Simulation summary

Fe2Pt3Ni(001) (P2/m), 13.2 Å film by PBE => nearest-neighbor distance averaged over all atoms 2.641 Å, slab thickness between the outermost nuclei 10.93 Å, shortest interatomic distance 2.621 Å
Sb2S3 (R-3m), sheet, 1 layer by HSEsol => E_vac − E_VBM 6.21 eV
CdHgSTe (P3m1) by PBEsol => lattice parameter a 4.355 Å, unit-cell edge length c 7.168 Å, ρ 6.667 g/cm3, nearest-neighbor distance averaged over all atoms 2.614 Å, shortest interatomic distance 2.547 Å
ZrVMnOs(110) (F-43m), 6.6 Å film by PBE (remark: doubtful) => mean density of states in a window of roughly ±0.2 eV centred on E_F 1.328 states/eV per atom
wurtzite SiC(10-10), 16.0 Å film, hydrogen-capped by PBEsol => surface formation energy with respect to the bulk and H2 molecules 0.018 J/m²
GeBi2Te4 (R3m), ultrathin sheet, 1 layer by PW91 (remark: doubtful: it includes the strain energy of another functional's geometry) => enthalpy of formation -0.17 eV atom⁻¹
TiIrSi2 (Pmc21), (010) surface, 14.0 Å film by r2SCAN => mean density of states in a window of roughly ±0.2 eV centred on E_F 0.568 states/eV per atom
Al3PAs2 (P3m1) by r2SCAN => theoretical minimum direct band gap 2.706 eV
cubic K2PtBr6(111) (Fm-3m), 11.5 Å film by PBE => E_vac − E_VBM 6.24 eV
CoWP(001) (Pnma), 6.7 Å film by r2SCAN+rVV10 => vacuum work function 4.33 eV
K2PtC2 (P-3m1), neutral O interstitial, 30-atom cell, from the pure elements by PBEsol => E_f -0.76 eV
InGaTe5(100) (I-4), 7.9 Å film by HSE06@PBE => theoretical electronic band gap 1.88 eV
β-K2SO4-type Ba2SiO4, N-for-O substitution (3-fold site), 1 in 16 by HSE06 => theoretical largest gap near E_F 2.809 eV, theoretical E_gap (HOMO-LUMO) 2.189 eV, net spin magnetic moment per cell 1 μ_B, maximum spin magnetic moment on a single atom 0.547 μ_B
InN (F-43m), (110) surface, 7.1 Å film by revPBE+D3(BJ) (remark: doubtful: it includes the strain energy of another functional's geometry) => surface energy per unit area 1.77 J/m²
SnGe2O6 (C2) by PBEsol => conduction-band effective mass 0.38 m_0
Y3AlN4 (P-43m), neutral N vacancy, 32-atom cell by PBEsol (remark: doubtful) => net spin magnetic moment per cell 0.333 μ_B, maximum spin magnetic moment on a single atom 0.007 μ_B
delafossite CuInO2(11-20), 5.0 Å film by HSE06+D3(BJ) => electron affinity χ 3.88 eV
2H-NbS2, ultrathin sheet, 4 layers by PBE+D2 => vacuum work function 6.10 eV
HfZrIn2(010) (P21/m), 4.1 Å film by PBEsol => vacuum work function 4.09 eV
LiI (P63mc), Cl-for-I substitution, 1 in 18 by B3LYP => theoretical largest gap near E_F 5.804 eV, theoretical E_gap (HOMO-LUMO) 5.804 eV; vs experiment: LiI (P63mc): optical gap = 6.12 eV (film, exciton spectrum)
ZrTiO4 (I-4m2) by PET-OMAD-S (machine-learned potential) => atomic volume 12.7 A^3/atom
cubic PdSe2 by RPBE => mean density of states in a window of roughly ±0.4 eV centred on E_F 0.593 states/eV per atom
β-InSe (P63/mmc), ultrathin sheet, 1 layer by r2SCAN => E_vac − E_VBM 6.30 eV
Al2InGaTe4 (I222) by PBE => enthalpy of formation -0.24 eV atom⁻¹